compound & symmetry & case & lab value & functional & remark & result \\
\hline
SnO$_{2}$ & Pbca & - & SnO2 (P42/mnm): electron mass = 0.3 m_e (density-of-states) & PBEsol & - & average electron effective mass 0.18 m_0 \\
Pd$_{9}$CoSn$_{2}$ & P4/mmm & - & - & PBEsol & - & total magnetic moment per atom 0.29 μB per atom \\
V$_{5}$Se$_{2}$ & I4/mmm & +1.5% [100]/[001] shear strain & - & rVV10 & - & DOS within ~0.2 eV of E$_{F}$ 1.013 states/eV per atom; energy relative to the unstrained structure 0.094 meV per atom; τ 0.149 GPa \\
Mg$_{2}$Cd$_{4}$Se$_{4}$TeS & Cm & - & - & PET-OMat-S (machine-learned potential) & - & heat of formation -0.79 eV per atom \\
Cu$_{6}$InGe & P4/mmm & - & - & PET-OMat-S (machine-learned potential) & - & volume 13.5 Å^3/atom \\
Co$_{2}$Pt$_{3}$Ni$_{2}$ & I4mm & - & - & PBEsol & - & DOS within ~0.2 eV of E$_{F}$ 1.141 states/eV per atom; spin polarisation near the Fermi level -59.32 %; highest spin moment of any atom 1.926 Bohr magnetons \\
BeGa$_{2}$Te$_{4}$ & I-4 & (001)-plane biaxial strain: +1% & - & PBEsol+D3(BJ) & - & calculated energy gap 1.01 eV \\
Ti$_{2}$MnFePt$_{2}$Al$_{2}$ & P-4m2 & - & - & MACE-MPA-0 (machine-learned potential) & - & volume 13.8 Å^3/atom \\
15R-SiC & - & [1-100] axis strained uniaxially by -1.6% & unstrained SiC (4H, P63mc): hole mass = 1 m_e (density-of-states) & PBEsol & - & harmonic mean of the directional hole effective masses 0.692 m_0; energy relative to the unstrained structure 3.930 meV per atom; uniaxial stress σ (positive in tension) -7.556 GPa \\
Pd$_{2}$NiIn & P4/mmm & - & - & r2SCAN+rVV10 & - & DOS within ~0.2 eV of E$_{F}$ 0.691 states/eV per atom; average electron speed at the Fermi level 3.402 10⁵ m/s; spin polarisation near the Fermi level -68.03 %; highest spin moment of any atom 0.627 Bohr magnetons \\
SrAg6Si2 & P4/mmm & on the lattice of CaAg6Si2 & - & PBEsol & - & bulk modulus B$_{0}$ 110 GPa \\
Mn$_{4}$N$_{3}$ & I4/mmm & - & - & PBEsol & - & volume 8.8 Å^3/atom \\
Ba$_{2}$Ir$_{3}$O$_{8}$ & C2/m & (001)-plane biaxial strain: +1.2% & - & r2SCAN & - & lattice parameter a 12.07 Å; b lattice parameter 6.549 Å; lattice parameter c 5.420 Å; theoretical density 8.132 g/cm^3; mean nearest-neighbour distance 2.099 Å; shortest Ir nearest-neighbour distance 1.997 Å \\
Cd$_{4}$Zn$_{4}$Se$_{7}$Te & Pmm2 & +3% [001]/[100] shear strain & - & Stillinger-Weber (force field) & - & energy relative to the unstrained structure 2.350 meV per atom; τ 0.976 GPa \\
Ga$_{2}$InPAs$_{2}$ & P3m1 & - & - & r2SCAN & - & heat of formation -0.42 eV per atom \\
TaRu$_{5}$CoAl$_{5}$ & I-4m2 & - & - & OFR2 & - & DOS within ~0.4 eV of E$_{F}$ 0.569 states/eV per atom \\
Ti$_{2}$MoSe$_{2}$Te$_{4}$ & P3m1 & - & - & r2SCAN & - & DOS within ~0.2 eV of E$_{F}$ 0.238 states/eV per atom \\
La$_{3}$Al$_{4}$Ge$_{2}$ & C2/m & - & - & r2SCAN & - & bulk modulus B$_{0}$ 72 GPa \\
Ga$_4$S$_2$SeTe & - & nanosheet, uniaxial Δa/a$_0$ = +1.5% at fixed transverse dimensions, with a the shortest lattice vector & - & HSE06+D3(BJ) & doubtful & electron affinity 3.76 eV \\
Ta$_{5}$NbC$_{3}$ & P31m & - & - & r2SCAN & - & volume 13.9 Å^3/atom \\
TiTa5Ge3 & R3 & -0.8% biaxial strain in the (0001) plane & - & PET-OMat-S (machine-learned potential) & - & volume 18.0 Å^3/atom \\
stannite Cu2HgSnTe4 & - & -1.2% uniaxial strain along [001] & - & PBEsol & - & volume 29.5 Å^3/atom \\
Fe$_{5}$PtPdNi$_{3}$ & P4mm & - & - & PET-OMat-S (machine-learned potential) & - & lowest zone-center optical phonon frequency (negative if imaginary) 57.40 cm⁻¹ \\
Nb$_{2}$Ti$_{3}$V$_{4}$ & P-3m1 & - & - & SevenNet-l3i5 (machine-learned potential) & doubtful: it relaxed to a cell whose proportions differ from the given one's by over 8% & G$_{VRH}$ 25.30 GPa; aggregate Young's modulus Y (VRH) 71.69 GPa; elastic modulus C$_{11}$ 182.4 GPa; elastic modulus C$_{12}$ 129.5 GPa; elastic modulus C$_{13}$ 131.0 GPa; elastic modulus C$_{33}$ 153.4 GPa \\
Pb$_{2}$IrO$_{4}$ & I4/mmm & - & - & r2SCAN & - & heat of formation -0.94 eV per atom \\
Na2AgTlF6 & R3 & - & - & GLLB-SC & doubtful & harmonic mean of the directional hole effective masses 5.391 m_0 \\
Ag$_{4}$CdHgBr$_{8}$ & Amm2 & - & - & optB88-vdW & - & calculated energy gap 1.21 eV \\
ZrNbGa & I4/mmm & - & - & PET-OMAD-S (machine-learned potential) & - & bulk modulus B$_{0}$ 122 GPa \\
TiRhCoSn & R3m & - & - & MS1 & doubtful: it includes the strain energy of another functional's geometry & heat of formation -0.73 eV per atom \\
Ni6BBi2 & Fm-3m & - & - & rev-vdW-DF2 & - & volume 13.2 Å^3/atom \\
B1 PbS & - & (110)-plane biaxial strain: +1% & unstrained PbS (Fm-3m): volume = 26.15 Å³/atom (diffraction) & PET-MAD-S 1.6 (machine-learned potential) & - & volume 27.1 Å^3/atom \\
Ni2Mo2Si3Ge & P4mm & - & - & r2SCAN+rVV10 & - & volume 12.8 Å^3/atom \\